First-principles data

LAK gives Mo_Ge in alpha-quartz germania (1/9 substitution) a calculated widest gap near the Fermi level of 2.963 eV and a calculated gap between filled and empty levels of 1.093 eV. Experiment gives undoped GeO2 (hexagonal, quartz type, P3121) a band gap of 6.6 eV.

DD-r²SCANH gives neutral V_Ti in calcium titanium oxide in Imma (40-atom supercell) a calculated widest gap near the Fermi level of 1.592 eV, a calculated gap between filled and empty levels of 0.000 eV, a net spin moment of the cell of 4 μB and a largest spin moment on one atom of 0.796 μB. Measurements on undoped CaTiO3 (Pnma) find a band gap of 3.4 eV.

TASK gives rhombohedral Al4C3 in R-3m a calculated widest gap near the Fermi level of 2.027 eV and a calculated gap between filled and empty levels of 2.027 eV. In experiments on it, the band gap is 2.3 eV (single crystal, optical absorption).

HSE06 predicts that F_S (site 1 of 3) in Hf3Sr2S8 in C2/m (1/16 substitution) has a calculated widest gap near the Fermi level of 2.522 eV and a calculated gap between filled and empty levels of 0.000 eV.

HSE06 predicts that Ga substituting for Mg in MgVO3 in Cmcm (1 in 6) (remark: doubtful) has a calculated widest gap near the Fermi level of 1.681 eV.

HSE06 gives Hg_Cd (next to 3 S and 1 Se) in Cd6S4SeTe in R3 (1/12 substitution) a calculated widest gap near the Fermi level of 1.494 eV and a calculated gap between filled and empty levels of 1.494 eV.

HSE06 gives MnRbCl2Br in I4/mcm a calculated widest gap near the Fermi level of 5.072 eV, a calculated gap between filled and empty levels of 5.072 eV and a largest spin moment on one atom of 4.578 μB.

HSE06 gives Hg3Cd3S2Te4 in Pm a calculated widest gap near the Fermi level of 0.321 eV and a calculated gap between filled and empty levels of 0.321 eV.

HSE06 gives a neutral Br vacancy (next to 1 Ca and 2 Pb) in a sheet of CaPb2Br6 (27-atom cell) a calculated widest gap near the Fermi level of 2.221 eV, a calculated gap between filled and empty levels of 1.060 eV, a net spin moment of the cell of 1 μB and a largest spin moment on one atom of 0.181 μB.

PBEsol predicts that P_S (next to 3 Ba and 3 Pb) in Pb2BaS3 in P-3m1 (8.33% P doping) (remark: doubtful: the moment doesn't fit the electron count, so bands are partly filled on this k-mesh) has a calculated widest gap near the Fermi level of 0.881 eV and a calculated gap between filled and empty levels of 0.000 eV.

TASK predicts that As_Mo in zirconium molybdate in P-3m1 (25% As doping) has a calculated widest gap near the Fermi level of 3.731 eV and a calculated gap between filled and empty levels of 0.000 eV.

r2SCAN predicts that Sb substituting for Mo in HfMoO4 in I41/amd (1 in 4) has a calculated widest gap near the Fermi level of 0.448 eV and a calculated gap between filled and empty levels of 0.263 eV.

RS-DDH predicts that PbTlBr3 in Cmcm has a calculated widest gap near the Fermi level of 3.900 eV and a calculated gap between filled and empty levels of 3.900 eV.

HSE06 predicts that HfAg2RbCsSe4 in P2 has a calculated widest gap near the Fermi level of 2.586 eV and a calculated gap between filled and empty levels of 2.586 eV.

HSE06 predicts that neutral V_Se in PdK2Se2 in Immm (35-atom supercell) has a calculated widest gap near the Fermi level of 1.000 eV and a calculated gap between filled and empty levels of 1.000 eV.

PBEsol gives Nb_Te in Li2SiTeO6 in R3 (1/7 substitution) a calculated widest gap near the Fermi level of 3.365 eV and a calculated gap between filled and empty levels of 0.107 eV.

GW (G0W0@PBE) predicts that WZ indium(III) phosphide has a calculated widest gap near the Fermi level of 1.061 eV and a calculated gap between filled and empty levels of 1.061 eV. As measured, InP (P63mc) has a band gap of 1.42 eV (nanostructure, 300 K, photoluminescence).

HSE06 predicts that SnB2TiO6 in R-3 has a calculated widest gap near the Fermi level of 3.348 eV and a calculated gap between filled and empty levels of 3.348 eV.

PBEsol0 predicts that O_F (site 2 of 3) in CrCaF5 in C2/c (1/20 substitution) has a calculated widest gap near the Fermi level of 3.859 eV, a calculated gap between filled and empty levels of 3.859 eV, a net spin moment of the cell of 11 μB and a largest spin moment on one atom of 2.546 μB.

HSE06 predicts that chalcopyrite silver thiogallate has a calculated widest gap near the Fermi level of 2.231 eV and a calculated gap between filled and empty levels of 2.231 eV. When it is measured, the band gap is 2.73 eV (chalcopyrite, 300 K).

CAM-B3LYP gives La substituting for Y (site 3 of 3) in Y5ScN6 in C2/m (1 in 15) a calculated widest gap near the Fermi level of 3.879 eV and a calculated gap between filled and empty levels of 3.879 eV.

HSE06 gives CsF2 in I4/mmm a calculated widest gap near the Fermi level of 3.682 eV and a calculated gap between filled and empty levels of 3.682 eV.

HSE06 gives Mo_Zn in zinc silicate-II (1/16 substitution) a calculated widest gap near the Fermi level of 2.558 eV, a calculated gap between filled and empty levels of 1.204 eV and a net spin moment of the cell of 4 μB. As measured, undoped Zn2SiO4 (willemite, R-3) has a band gap of 5.4 eV.

GAM predicts that Pb_Al (site 2 of 3) in Al2GaP3 in Pmm2 (1/8 substitution) has a calculated widest gap near the Fermi level of 0.913 eV and a calculated gap between filled and empty levels of 0.000 eV.